Calculated properties

Ti8C4N3 (C2/m, no. 12) was studied in r²SCAN, where its ΔEf equals -1.4 eV/atom.

Within r²SCAN0, Rb3Ba2W2O12As (P-1, no. 2) is found to have a calculated band gap of 6.3 eV.

Within AMSET without the carriers' screening of phonons (r²SCAN's bands fitted to HSE06's, with spin-orbit coupling), Sr3LuBi3 (Pnma) is found to have an AMSET-calculated electron mobility μe at 600 K of 10 cm² V⁻¹ s⁻¹, an AMSET power factor at 600 K and optimal electron doping of 5.1 μW/(cm K²), a Seebeck coefficient calculated with AMSET at 600 K and an electron concentration of 10¹⁹ cm⁻³ of -384 μV K⁻¹, a zT_max (n-type, 600 K, assumed κ_lat) of 0.27, an AMSET-calculated n-type mobility at 600 K along the axis with the second-highest mobility of 8 cm² V⁻¹ s⁻¹ and a Fröhlich scattering rate for electrons in the pristine material at 600 K of 200.7 per ps.

Y4CN (Imma, no. 74) was studied in linear response in r²SCAN, where its λ equals 0.30.

AlBiTeO6 (P312, no. 149) was studied in r²SCAN, where its V/N equals 12 Å³/atom.

Cd4Mg2Ba3As6 (I4/mmm, no. 139) was studied in HSE06+D3, where its ΔEf equals -0.9 eV/atom.

Within rev-vdW-DF2, Nb11Ta7Te24 (Pm, no. 6) is found to have a theoretical density of 8.20 g/cc, a formation energy with respect to competing phases of 21 meV atom⁻¹ and a DOS at the Fermi level of 0.51 per eV per atom.

ordered GeSe0.25S0.75 (P-1, no. 2) was studied in r²SCAN+D4, where its calculated Eg (direct) equals 1.28 eV.

FeBeZn2Si2O8 (R3, no. 146) was studied in r²SCAN+U (remark: the magnetic order is undecided), where its magnetic moment equals 0.1 μ_B/atom.

Within r²SCAN, the (011) facet of Ga5Ta10GeC2 (Amm2, no. 38) is found to have a surface formation energy of 2.3 J m⁻².

CrSb2 (C2/c, no. 15) was studied in r²SCAN, where its V/N equals 25 Å³/atom. As measured, CrSb2 (Pnnm) has a volume of 22.59 Å³/atom (diffraction).

The (10-1) surface of Cs2CdGeTe4 (C2) was studied in r²SCAN+rVV10, where its surface formation energy equals 0.2 J m⁻².

Within r²SCAN, AlSbO4 (P2_1/c, no. 14) is found to have a κL along the highest-κ direction at 300 K (r2SCAN, BTE) of 31.87 W m-1 K-1 and a lattice heat conductivity over linear thermal expansivity (λ_lat/α) at 300 K with the r2SCAN functional of 4.77 MW/m.

Pr2O2Se (P-3m1, no. 164) (temperature: 300) was studied in r²SCAN+rVV10, where its κph ∥ c (300 K, BTE, r2SCAN) equals 11.63 W m-1 K-1.

Within r²SCAN, Cs6Ti2O7 (P21/c) is found to have a ΔEf of -2.4 eV/atom.

OsSb2 (Pnnm) was studied in r²SCAN, where its shear modulus μ equals 99 GPa and its modulus of elasticity equals 240 GPa.